Simulation summary

[r²SCAN] Y3Rh2Au3 (P4/mmm): formation energy = -0.74 eV per atom
[HSE06] BeCdGe2As4 (I-42m): formation energy = -0.14 eV per atom
[r²SCAN] T′-La2PdO4 (I4/mmm): formation energy = -2.79 eV per atom
[r²SCAN] Gd2W2O9 (P2_1/c): formation energy = -2.98 eV per atom; vs observed: formation enthalpy -3795 kJ/mol (298 K)
[HSE06] Na3LaO3 (R-3): formation energy = -2.02 eV per atom
[r2SCAN+rVV10] Y3NiSn3 (Imm2): formation energy = -0.73 eV per atom
[r²SCAN] Sm2TcAl3 (P63/mmc): formation energy = -0.52 eV per atom
[r²SCAN] ZrNb3In2C2 (P3m1): formation energy = -0.60 eV per atom
[r²SCAN] PdAuO2 (C2/m): formation energy = -0.32 eV per atom
[r²SCAN] KGe2N3 (Cmc21): formation energy = -0.27 eV per atom
[r²SCAN] CdSc2O4 (Fd-3m): formation energy = -3.11 eV per atom
[r²SCAN] SrPt2B (P6_222): formation energy = -0.78 eV per atom
[HSE06+D3] BiAsTeSe2 (R3m): formation energy = -0.23 eV per atom
[r²SCAN] ZnAl2O4 spinel (Fd-3m): formation energy = -2.91 eV per atom; vs observed: formation enthalpy -493.6 kcal/mol (gahnite, 298 K)
[r²SCAN] LaOBr (P4/nmm): formation energy = -3.29 eV per atom
[r²SCAN] LiZnGe (Imm2): formation energy = -0.23 eV per atom
[r²SCAN] HoY3N4 (Pm-3m): formation energy = -1.98 eV per atom
[HSE06] NaScSi2O6 (C2/c): formation energy = -3.04 eV per atom
[r²SCAN] HfNi2B2 (C2/c): formation energy = -0.58 eV per atom
[r²SCAN] Bi2O2S (I4/mmm): formation energy = -1.04 eV per atom
[r2SCAN+rVV10] SrYScTe4 (P2/m): formation energy = -1.67 eV per atom
[r2SCAN+rVV10] Ba4SnS5 (I4): formation energy = -2.04 eV per atom
[r²SCAN] Mo3Ru (Pm-3n): formation energy = 0.06 eV per atom
[r2SCAN+rVV10] Ag2ZnIn2S5 (Cm): formation energy = -0.62 eV per atom
[r²SCAN] NaInS2 (R-3m): formation energy = -1.11 eV per atom
[r2SCAN+rVV10] LaCoGe3 (I4mm): formation energy = -0.60 eV per atom
[r2SCAN+rVV10] perovskite SrCeO3: formation energy = -3.48 eV per atom; vs observed: formation enthalpy -1687 kJ/mol, or -3.497 eV/atom (298.15 K, solution calorimetry in HCl + KI)
[r²SCAN] Ba4Zr3O10 (I4/mmm): formation energy = -3.52 eV per atom
[r2SCAN+rVV10] ScSb3S6 (R-3): formation energy = -0.71 eV per atom
[r²SCAN] BaLaCuS3 (Pnma): formation energy = -2.00 eV per atom
[r2SCAN+rVV10] Zr3Ti2Ge3 (P63/mcm): formation energy = -0.90 eV per atom
[r2SCAN+rVV10] CdGa4Sb4Se (R3m): formation energy = -0.30 eV per atom